Calculated properties

In3GaTeSe3 (Cm) by HSE06@PBE -> theoretical band gap 0.9 eV
tetragonal WSi2 (I4/mmm), Ge substituting for Si, 1 in 18 by GGA-PBE -> substitution energy 0.8 eV
MgY2C2 (P-6m2), (11-20) surface, film thickness 7.5 Å by GGA-PBEsol -> ionization potential 2.9 eV
PbSnO2 (P4/nmm), nanosheet, 1L nanosheet by PBE0@PBE -> theoretical smallest direct gap 4.180 eV
Pb5SSe4 (Immm) by SevenNet-l3i5 (machine-learned potential) -> shear modulus (Hill average) 21.84 GPa, Young's modulus (Hill average) 56.70 GPa, Poisson's ratio (Hill average) 0.298, longitudinal speed of sound in a polycrystal 3.122 km/s, transverse speed of sound in a polycrystal 1.673 km/s, elastic Debye temperature 180.1 K
chalcopyrite AgGaS2, (1 1 0) surface, film thickness 4.0 Å by GGA-PBE -> theoretical band gap 2.6 eV [measured: bulk AgGaS2 (I-42d): band gap = 2.6 eV]
half-Heusler NiMnSb (F-43m), (110) surface, 4.2 Å film by MACE-MPA-0 (machine-learned potential) -> surface energy 1.1 J/m2
Ag7Cu6Al (Pm) by GGA-PBEsol -> lattice constant a 4.635 Å, lattice constant b 4.410 Å, lattice constant c 10.07 Å
Ta5Si3 (Fmmm), silicon-site gallium (10-fold site), 1/12 substitution by optB88-vdW (remark: doubtful: it includes the strain energy of another functional's geometry) -> substitution energy 0.4 eV
BaAlSiH (P3m1) by GGA-PBE -> theoretical smallest direct gap 1.218 eV
Pb2ZrTiO6 (P4mm), neutral Zr interstitial, 30-atom cell by GGA-PBE -> largest shift of a host atom 1.855 Å
Cd4Te2SeS (P-42m) by GGA-PBEsol -> hole mass (harmonic mean over directions) 0.139 m_e, shear modulus (Hill average) 15.06 GPa, Young's modulus (Hill average) 40.96 GPa, highest zone-centre vibration of the computed cell 244.6 cm⁻¹, energy of mixing from Cd4Se3S and Cd4Te3S in the P-43m structure 7.626 meV/atom, Poisson's ratio (Hill average) 0.360
Sn3Ag4In5 (Cm) by PET-MAD-S 1.6 (machine-learned potential) -> volume 23 Å³/atom
NbSSe (P-3m1) by PBE+D3(BJ) -> formation energy -1.0 eV/atom
NbAs2 (C2/m), (1 0 0) surface, film thickness 4.1 Å by GGA-PBEsol (remark: doubtful: it includes the strain energy of another functional's geometry) -> surface energy 1.3 J/m2
BaSrTiSnO6 (F-43m) by HSE03 (remark: doubtful: it includes the strain energy of another functional's geometry) -> energy of mixing from Ba2TiSnO6 and Sr2TiSnO6 in the Fm-3m structure 4.994 meV/atom
C54 TiSi2 (Fddd) by GGA-PBEsol -> lattice constant a 4.757 Å, lattice constant b 8.176 Å, lattice constant c 8.505 Å, density 4.178 g/cm³, mean distance to the nearest neighbour 2.523 Å, shortest distance between two atoms 2.516 Å [measured: a = 4.8, b = 8.268, c = 8.552 Å (diffraction, on the paper's own axes), density = 4.07 g/cm³]
sulvanite Cu3VS4 (P-43m) by GGA-PBE -> lattice constant a 5.435 Å, density 3.824 g/cm³, mean distance to the nearest neighbour 2.252 Å, mean distance from S to its 4 nearest neighbours 2.288 Å [measured: a = 5.391 Å (X-ray diffraction), density = 4 g/cm³ (sulvanite, specific gravity)]
TiSn2Se6 (P-3m1), selenium-site phosphorus (site 2 of 3), x_P = 16.7% by DFT-LDA -> theoretical gap between filled and empty levels 0.000 eV
WZ GaAs, (10-10) surface, film thickness 13.8 Å by r²SCAN -> surface energy 0.6 J/m2 [measured: GaAs (F-43m): surface energy = 0.76 J/m² ((110) face, fracture surface energy)]
ScVC2 (R-3m), (10-10) surface, 3.5 Å film by GGA-PBE -> work function 3.1 eV
Ti2SiGe (Pmn2_1), (1 0 0) surface, film thickness 3.7 Å by rSCAN -> work function 4.4 eV
alpha-Cr, (1 1 1) surface, film thickness 6.5 Å by WC -> density of states within about 0.2 eV of the Fermi level 1.313 states/eV per atom
PbCdTe2 (R3m), cadmium-site gold, 1/7 substitution by PBE+D3(BJ) -> theoretical widest gap near the Fermi level 0.388 eV, theoretical gap between filled and empty levels 0.000 eV